β-PbF2(110)/tetragonal CdSnAs2(110) stack | r2SCAN+rVV10 with HSE06 band edges | valence band offset of PbF2 with respect to CdSnAs2: -2.89 eV | conduction band offset of PbF2 with respect to CdSnAs2: 2.35 eV
P63/mmc MoS2(0001) on P-4m2 AlInP2(100) [zincblende (110)], fit 3 | r2SCAN+rVV10 with HSE06 band edges | valence band offset of MoS2 with respect to AlInP2: -0.103 eV | conduction band offset of MoS2 with respect to AlInP2: -0.843 eV
rutile tin dioxide [#136] | hybrid DFT (HSE06) | computed minimum direct band gap: 2.84 eV [experimental value: band gap = 3.8 eV (rutile, powder, UV-vis-NIR diffuse reflectance)]
interface of InxGa1−xAs (x = 0.5625) with AlAs1−xSbx (x = 0.5), strained to In0.625Al0.375As (001) | HSE06 with spin–orbit coupling | conduction band offset of AlAs0.5Sb0.5 with respect to In0.5625Ga0.4375As: 0.918 eV | valence band offset of In0.5625Ga0.4375As with respect to AlAs0.5Sb0.5: 0.0926 eV | computed band gap of In0.5625Ga0.4375As: 0.540 eV | computed band gap of AlAs0.5Sb0.5: 1.55 eV
cubic HfRu(110) deposited on tetragonal ZnF2(110), coincidence cell 4 | r2SCAN+rVV10 with HSE06 band edges (remark: this method failed a lab check: a barrier's change between two metals on one substrate) | barrier height ΦBn: 0.839 eV | barrier height ΦBp: 5.31 eV
SnSe(100) [Pnma] covered by rhombohedral RhF3(0001) | r2SCAN+rVV10 | work of separation: 2.81 J/m^2 | shortest distance across the interface: 2.07 Å | interfacial dipole: 2.39 eV
interface of PbTiO3 with CaHfO3, strained to LaAl0.25Sc0.75O3 (001) | a dielectric-dependent hybrid with spin–orbit coupling | valence band offset of PbTiO3 with respect to CaHfO3: 1.48 eV | computed band gap of PbTiO3: 2.37 eV | computed band gap of CaHfO3: 6.70 eV
tetragonal ZnCN2(110) covered by rhombohedral CdCl2(0001) | r2SCAN+rVV10 | work of separation: 0.226 J/m^2 | shortest distance across the interface: 3.07 Å | interfacial dipole: -0.249 eV